1. RbBa2TaO5 (space group Immm, no. 71), biaxial ε∥ = +1.6%, (010) plane: DFT (r2SCAN) volume 18.1 Å³/atom
2. Ta2V3 (space group Fmmm, no. 69): DFT (r2SCAN) volume 15.3 Å³/atom
3. LaTaO4 (space group Cmc21), +1.5% biaxial strain in the (100) plane: hybrid DFT (HSE06) volume 14.0 Å³/atom [measured: unstrained LaTaO4 (Cmc21): volume 13.61 Å³/atom (diffraction)]
4. TaGeP (space group P4/nmm, no. 129): DFT (PBEsol) volume 15.6 Å³/atom
5. BiAsSe (space group C2/m), at 1 GPa: r²SCAN+D3(BJ) volume 26.8 Å³/atom
6. VW2NbSi8 (space group P4/mmm, no. 123): BEEF-vdW volume 13.7 Å³/atom
7. rock-salt ZnO (space group Fm-3m): MACE-MPA-0 (machine-learned potential) volume 10.2 Å³/atom [measured: ZnO (P63mc): volume 11.90 Å³/atom (293 K, diffraction)]
8. Y2Fe4Si3Ge (space group Amm2, no. 38), biaxial ε∥ = +1.2%, (001) plane: hybrid DFT (HSE06) volume 15.1 Å³/atom
9. Ta2WRu (space group Fm-3m, no. 225): DFT (PBEsol) volume 16.0 Å³/atom
10. Ti3Pd (space group Pm-3n, no. 223): EAM (force field) volume 17.6 Å³/atom
11. LiCu2SbS4 (space group I-42m, no. 121): DFT (r2SCAN) volume 20.1 Å³/atom
12. CuSbSn (space group F-43m, no. 216): DFT (r2SCAN) volume 23.1 Å³/atom
13. Ta5V (space group Cmmm), +0.75% biaxial strain in the (010) plane: SevenNet-l3i5 (machine-learned potential) volume 17.6 Å³/atom
14. TaV5W2 (space group I4/mmm, no. 139): PET-MAD-S 1.6 (machine-learned potential) volume 14.7 Å³/atom
15. Hg3Zn3SeS3Te2 (space group Cm, no. 8): DFT (PBEsol) volume 25.5 Å³/atom
16. HfCuSi2 (space group P4/nmm, no. 129): hybrid DFT (HSE06) volume 15.2 Å³/atom